Simulation summary

compound	symmetry	theory	remark	calculated band-gap energy [eV]	measured
TcSi	Pm-3m, cubic	r²SCAN	-	0.0	-
PbYO2Cl	I4mm, tetragonal	r²SCAN	-	3.6	-
ScSeBr	Cmcm, orthorhombic	HSE06+D3	-	2.2	-
Ba2OBr2	Ibam, orthorhombic	HSE06	-	4.5	-
Pb3Zr2N2S2	P3m1, trigonal	r2SCAN+rVV10	-	0.0	-
K6PdTe2	Immm, orthorhombic	HSE06	-	1.7	-
BiNiNbO5	Pm	HSE06	-	2.8	-
WO3	P6mm, hexagonal	HSE06	-	3.7	WO3 (monoclinic): band gap 2.6 eV (approximate value)
ordered AgBr0.25Cl0.75	Pm-3m, cubic	HSE06	-	2.1	-
K4P2S6	C2/m, monoclinic	r²SCAN	-	3.2	-
Na3HoCl6	R3	HSE06	4f levels left out	6.9	-
Tl2TiS2	P-3m1	r2SCAN+rVV10	-	0.0	-
Na13Ac3C2P2	P4/mmm, tetragonal	r²SCAN	-	0.0	-
Na3VSeS3	Cmc21	HSE06	-	1.7	-
LiBTe2	I-42d	HSE06	-	1.9	-
Sc2CoIn	P4/mmm	r²SCAN	-	0.0	-
LaCuBi2	P4/nmm, tetragonal	r2SCAN+rVV10	-	0.0	-
CaAl2Si2O8	P-3c1, trigonal	PBE0	-	7.4	-
CuHf2Se4Br	P-3m1, trigonal	HSE06+D3	-	1.1	-
RbNa2Nb3O9	Amm2, orthorhombic	DD-r2SCANH with spin-orbit coupling	-	4.2	-
Li2ZrCl6	R-3, rhombohedral	HSE06	-	4.9	-
Sn2SbSF5	Pm	HSE06	-	2.8	-
MgZn2P2	P-3m1, trigonal	HSE06	-	1.2	-
KAgTe	P4/nmm, tetragonal	DD-r2SCANH with spin-orbit coupling	-	1.9	-
TlICl2	R-3m	HSE06	-	2.9	-
Na2W2O7	Cmc21, orthorhombic	r2SCAN+rVV10	-	2.6	-
KHgSnF6	P1	HSE06	-	4.6	-
BaPb2Cl6	P31m, trigonal	HSE06	-	4.1	-
GaSb	-	HSE06	-	0.9	band gap 0.72 eV (zinc blende, 300 K, optical absorption)
MgAuIn	F-43m	GGA-PBEsol	-	0.0	-
LaAgZnAsP	P3m1	HSE06	-	0.8	-
CaTiO3	R3c, rhombohedral	HSE06	-	4.4	CaTiO3 (Pnma): band gap 3.4 eV (ceramic, approximate)